Calculated properties

Compound; Symmetry; System; Method; Remark; Result; observed
orthorhombic Ti₃GeO₈; C222; gap: own; r2SCAN, with independent particles; -; "highest principal refractive index n_max (λ → ∞) 2.35; single-oscillator energy E0 6.0 eV"; -
orthorhombic Ca₂BiO₄; Pbam; (130) face; r2SCAN+rVV10; -; E_vac − E_VBM 4.71 eV; -
chalcopyrite MgSiAs₂; I4̄2d; carriers: holes, per-atom: 0.05; PBEsol; -; "Tc at a hole doping level of 0.05 per atom 2.9 K; anisotropic Tc at a doping of 0.05 holes per atom 3.2 K; electron-phonon coupling constant λ at a doping of 0.05 holes per atom 0.57; ω_log at 0.05 holes/atom 15.3 meV"; -
rhombohedral Sr₃PuO₆; R3̄; -; r2SCAN; -; calculated band gap 0.96 eV; -
orthorhombic ScAsS; Pnma; temperature: 300; Boltzmann equation in r2SCAN; -; "mean ratio of phonon line width to phonon frequency at 300 K (DFT-BTE, r2SCAN) 0.95 %; relative coherence contribution to the lattice thermal conductivity at 300 K (BTE, r2SCAN) 2.29 %"; -
triclinic Li₄V₃OF₁₁; P1; -; r2SCAN+U; -; "ρ_calc 3.41 g/cc; formation energy ΔEcp relative to the most competing phases 36 meV/atom"; -
Y2SiTe; R-3m; -; HSE06; -; atomic volume 27.3 Å^3/atom; -
trigonal Co₅Al₆; P3̄m1; -; r2SCAN; -; "largest atomic magnetic moment 0.71 μ_B; μ_0M_s 0.00 T; abs(P(EF)) 0.00 %; E(lowest non-FM order) − E(FM) -6 meV per magnetic atom"; -
wurtz-kesterite Li₂ZnGeSe₄; -; -; G0W0 with the Wannier-Mott model (from r2SCAN); with the binding by the Wannier-Mott model; "calculated optical gap E_opt from G_0W_0 plus the Bethe-Salpeter equation 3.35 eV; lowest direct exciton energy (G0W0+BSE) 3.40 eV"; band gap = 2.5 eV (powder, diffuse reflectance)
orthorhombic RbSn₃As₃; Pnma; -; Boltzmann equation in r2SCAN+rVV10; -; "relative coherence contribution to the lattice thermal conductivity at 300 K (BTE, r2SCAN) 5.53 %; ratio of maximum to minimum directional lattice thermal conductivity at 300 K from the Boltzmann transport equation with the r2SCAN functional 7.89; lowest directional κL at 300 K (r2SCAN, phonon BTE) 0.44 W/(m K); mean ratio of phonon line width to phonon frequency at 300 K (DFT-BTE, r2SCAN) 1.12 %; isotropically averaged lattice contribution to the thermal conductivity at 300 K (vdW-corrected r2SCAN) 1.61 W/(m K)"; -
orthorhombic RbGd₂CuSe₄; Cmcm; -; Meep, on r2SCAN with the gap of HSE06; -; "polarization extinction ratio (PER) of the wire grid at 365 nm 9.1 dB; TM transmittance of the wire-grid polarizer at 365 nm 82 %"; -
ZrCuSiAs-type LaZnAsO; P4/nmm; -; HSE06; -; calculated direct band gap 1.32 eV; "optical gap = 1.5 eV (direct allowed; weak absorption tail below 3 eV, assigned with bulk data and calculations, optical absorption)"
rhombohedral ordered Ba₀.₂Sr₀.₈; R3̄m; -; r2SCAN; -; atomic volume 59.1 Å^3/atom; -
tetragonal BeAl₂S₄; I4̄; -; HSE06; -; "calculated direct band gap 3.96 eV; ρ_calc 2.37 g/cc; formation energy ΔEcp relative to the most competing phases 9 meV/atom"; -
trigonal Ag₃O; P3̄1m; (101̄0) face; r2SCAN; -; electron work function 4.98 eV; -
monoclinic LiGd₂RuO₆; P2₁/c; -; HSE06; -; calculated direct band gap 2.68 eV; -